{"formula": "rutile vanadium dioxide", "sg": "P4_2/mnm", "case": "(100) face, d_slab = 13.6 Å", "xc": "LDA", "mean distance to the nearest neighbour [Å]": 1.834, "distance between the film's outermost nuclei [Å]": 13.30, "shortest distance between two atoms [Å]": 1.733}
{"formula": "BeAlB", "case": "(110) film, about 9 Å thick, with Mg for the outermost Al", "xc": "PBE", "remark": "doubtful", "density of states within about 0.2 eV of the Fermi level [states/eV per atom]": 0.272}
{"formula": "Pt3CuAl4 intermetallic", "sg": "R3", "case": "Sn-for-Al substitution (next to 1 Cu and 6 Pt), doped with 25% tin", "xc": "PBE", "density of states within about 0.4 eV of the Fermi level [states/eV per atom]": 0.289}
{"formula": "rubidium hexafluorosilicate", "sg": "Fm-3m", "case": "(110) face, d_slab = 12.2 Å", "xc": "PBE", "ionization potential [eV]": 7.96}
{"formula": "B1 magnesium oxide", "xc": "r2SCAN", "formation energy [eV/atom]": -3.04, "experiment": "formation enthalpy -601.5 kJ/mol (periclase, 298 K, assessed for consistency with phase equilibria)"}
{"formula": "rock-salt BaSe", "sg": "Fm-3m", "case": "(001) surface, 16.4 Å film", "xc": "HSE06+D3(BJ)", "calculated band gap [eV]": 2.66, "experiment": "bulk BaSe (Fm-3m): band gap 3.6 eV"}
{"formula": "ordered Hf0.5Ti0.5Si", "case": "(010) surface slab, ≈10-Å-thick layer, indices in the ordered crystal's lattice basis", "xc": "RPBE", "density of states within about 0.2 eV of the Fermi level [states/eV per atom]": 0.693}
{"formula": "perovskite NaSbO3", "sg": "Pnma", "xc": "LDA", "calculated band gap [eV]": 1.40, "experiment": "NaSbO3 (ilmenite, R-3): band gap 3.6 eV"}
{"formula": "NbW", "sg": "Cmmm", "xc": "r²SCAN+SOC", "volume [Å³/atom]": 16.8}
{"formula": "Al5PAs3Sb", "sg": "Imm2", "xc": "PBE", "remark": "doubtful", "static dielectric constant": 11.9}
{"formula": "InGaAlAs3 (indium gallium aluminum arsenide)", "case": "(11-20) surface slab, ≈8-Å-thick layer, indices in the ordered crystal's lattice basis", "xc": "PBE+D3", "electron affinity [eV]": 3.99}
{"formula": "SeS3", "sg": "Im-3m", "xc": "PET-OMat-S (machine-learned potential)", "bulk modulus [GPa]": 76}
{"formula": "FeCoB", "sg": "Ima2", "case": "under +1.5% of biaxial strain in the (001) plane ({100} on the underlying tetragonal axes)", "xc": "PBEsol", "lattice constant a [Å]": 4.211, "lattice constant b [Å]": 5.050, "lattice constant c [Å]": 4.908}
{"formula": "Ga2AlPAs2", "sg": "I-4m2", "case": "under +2% of biaxial strain in the (001) plane (on the ordered crystal's own axes)", "xc": "PBE", "lattice constant a [Å]": 4.085, "lattice constant c [Å]": 16.66}
{"formula": "MgBe3O4 (magnesium beryllium oxide)", "sg": "P3m1", "xc": "PBE", "lattice constant a [Å]": 2.864, "lattice constant c [Å]": 9.314, "density [g/cm³]": 2.894, "mean distance to the nearest neighbour [Å]": 1.665, "shortest distance between two atoms [Å]": 1.613}
{"formula": "TiSn2S3Se3", "sg": "R3", "case": "sheet, 3 layers", "xc": "HSE06", "remark": "doubtful", "electron affinity [eV]": 5.99}
{"formula": "AuIn2Sn2 intermetallic", "sg": "Aea2", "xc": "PET-OMat-S (machine-learned potential)", "shear modulus (Hill average) [GPa]": 11.97, "Young's modulus (Hill average) [GPa]": 33.13, "Poisson's ratio (Hill average)": 0.384}
{"formula": "ZnCdTe2", "sg": "P-4m2", "xc": "PET-OMat-S (machine-learned potential)", "volume [Å³/atom]": 32.8}
{"formula": "HfZrO4", "sg": "P21", "xc": "SevenNet-0+D3(BJ) (machine-learned potential)", "formation energy [eV/atom]": -3.55}
{"formula": "Ru2CoPtSi8 (ruthenium cobalt platinum silicide)", "sg": "P2/m", "xc": "LDA", "formation energy [eV/atom]": -0.45}
{"formula": "W2Mo2SSe7", "sg": "Pm", "case": "As-for-Se substitution (site 5 of 7), 1-in-14 replacement", "xc": "optB88-vdW", "calculated widest gap near the Fermi level [eV]": 0.566, "calculated gap between filled and empty levels [eV]": 0.000}
{"formula": "OsAl2 intermetallic", "sg": "I4/mmm", "case": "neutral Al-site vacancy, biaxially strained by -1.6% in the (001) plane, supercell of 27 atoms, osmium-rich", "xc": "PBEsol", "remark": "doubtful: it includes the strain energy of another functional's geometry", "formation energy [eV]": 2.60}
{"formula": "Zn2PI", "sg": "R3m", "case": "2D sheet, 2-layer", "xc": "HSE06+D3(BJ)", "remark": "doubtful", "ionization potential [eV]": 4.45}
{"formula": "ordered NiAs0.5Sb0.5", "sg": "P-6m2", "xc": "PBEsol", "density of states within about 0.4 eV of the Fermi level [states/eV per atom]": 0.602}
{"formula": "CoNi2 intermetallic", "sg": "P-3m1", "case": "(0001) face, d_slab = 6.0 Å", "xc": "LDA", "magnetic moment [μB/atom]": 1.06}
{"formula": "half-Heusler lithium zinc phosphide", "xc": "PBEsol", "volume [Å³/atom]": 15.3, "experiment": "volume 16.08 Å³/atom (diffraction)"}
{"formula": "Cd2Zn3S3Se2", "sg": "R3m", "case": "(11-20) face, d_slab = 3.9 Å", "xc": "LAK", "calculated smallest direct gap [eV]": 2.881}
{"formula": "Mg2Zn3O5", "sg": "I-4m2", "xc": "PBE", "formation energy [eV/atom]": -1.86}
{"formula": "LiIrAl2", "sg": "Fm-3m", "case": "neutral Li vacancy, 32-atom cell, from the pure elements", "xc": "PBE", "formation energy [eV]": 0.66}
{"formula": "pyrite-type platinum diantimonide", "xc": "WC", "density of states within about 0.4 eV of the Fermi level [states/eV per atom]": 0.188}
{"formula": "Hf3TaNb2N6 (hafnium tantalum niobium nitride)", "sg": "P3m1", "xc": "MACE-MPA-0 (machine-learned potential)", "elastic constant C44 [GPa]": 157.2, "Poisson's ratio (Hill average)": 0.273}
{"formula": "δ′-niobium nitride", "sg": "P6_3/mmc", "xc": "PBEsol", "volume [Å³/atom]": 10.4, "experiment": "volume 10.55 Å³/atom (diffraction)"}